DFT results

Hf2TiNbSi8 (C222), Ta substituting for Hf, 1 in 8
functional: r²SCAN+SOC
density of states within about 0.4 eV of the Fermi level: 0.246 states/eV per atom

B2 NiMn (Pm-3m)
functional: MVS
density of states within about 0.4 eV of the Fermi level: 0.500 states/eV per atom
spin polarisation near the Fermi level: -38.15 %
largest spin moment on one atom: 3.732 μB

(001)-oriented Zr3CoGe2 surface (Pnma), 10.4 Å film
functional: r2SCAN meta-GGA
mean distance to the nearest neighbour: 2.535 Å
distance between the film's outermost nuclei: 9.150 Å
shortest distance between two atoms: 2.343 Å

(010)-oriented YWO4 surface (Cmmm), 6.9 Å film
functional: DFT-LDA
work function: 4.35 eV

Cu3Zn (I4/mmm)
functional: r2SCAN meta-GGA
lattice constant a: 3.633 Å
lattice constant c: 7.221 Å

C15 TmAl2
functional: GGA-PBEsol
lattice constant a: 7.780 Å
observed: a = 7.78 Å (powder)

Ta3WIr4 (Pmmm), Ag(Ir) center (next to 4 Ir and 8 Ta), 1 in 16
functional: MACE-MPA-0 (machine-learned potential)
substitution energy: 2.01 eV

Ir2CoZn, (100) film, about 9 Å thick, with Mn for the outermost Co
functional: HSE06 hybrid DFT
net magnetic moment: 0.63 μB/atom

(10-10)-oriented Sr2Pt3Zn6 surface (P-62m), 20.0 Å film
functional: r2SCAN meta-GGA
surface energy: 0.95 J/m2

(10-11)-oriented Sr4S3 surface (R-3m), 10.9 Å film
functional: r²SCAN+SOC
density of states within about 0.2 eV of the Fermi level: 0.300 states/eV per atom

Y4Al2O (I4/mmm), (100) surface, 4.5 Å film
functional: r2SCAN meta-GGA
density of states within about 0.2 eV of the Fermi level: 0.736 states/eV per atom

ZrNi3Ge2 (P63/mmc), (10-10) surface, 6.8 Å film
functional: HSE06 hybrid DFT
work function: 4.61 eV

Ti2Ir2In (P4/mbm), In(Ti)^0 center, 30-atom cell, from the pure elements
functional: r2SCAN meta-GGA
formation energy: 1.82 eV

Mn5Si3-type Zr5Si3 (P63/mcm), Cu substituting for Si, 1 in 12
functional: OFR2
remark: doubtful: it includes the strain energy of another functional's geometry
substitution energy: 2.18 eV

V5Mn6Ga (C2/m), Cr substituting for V (site 2 of 3), 1 in 10
functional: MACE-MPA-0 (machine-learned potential)
substitution energy: 0.71 eV

Au2GeO3 (Cc)
functional: r2SCAN meta-GGA
volume: 15.4 Å³/atom

Rb2InBiI6 (R3)
functional: HSE06 hybrid DFT
formation energy: -1.05 eV/atom

AlB2-type ScZn2, V(Sc)^0 center, 36-atom cell, Sc-rich
functional: GGA-PBEsol
formation energy: 2.70 eV

(010)-oriented La6NO5 surface (C2/m), 10.9 Å film
functional: GGA-PBEsol
density of states within about 0.2 eV of the Fermi level: 0.612 states/eV per atom

D022 NbAl3
functional: r2SCAN meta-GGA
lattice constant a: 3.830 Å
lattice constant c: 8.568 Å
density: 4.593 g/cm³
mean distance to the nearest neighbour: 2.708 Å
mean distance from Al to its 12 nearest neighbours: 2.818 Å
observed: a = 3.845, c = 8.601 Å (D0_22); NbAl3 (DO22, I4/mmm): density 4.5 g/cm³ (approximate)

ordered Cs0.5Na0.5C (Pbcm), N(C) center (5-fold site), 1 in 16
functional: DFT-LDA
remark: doubtful: it includes the strain energy of another functional's geometry
substitution energy: -1.56 eV

TiCoNi2Al4 (P4/mmm), Hf substituting for Ti, 1 in 4
functional: DFT-LDA
density of states within about 0.4 eV of the Fermi level: 0.578 states/eV per atom

ordered Ag2Si0.5Ge0.5SeTe2 (Cm)
functional: HSE06 hybrid DFT
energy of mixing from Ag2GeSeTe2 and Ag2SiSeTe2 in the Cmc21 structure: -0.824 meV/atom

FeCoPt4Ni4 (P4mm)
functional: HISS
computed band gap: 0.00 eV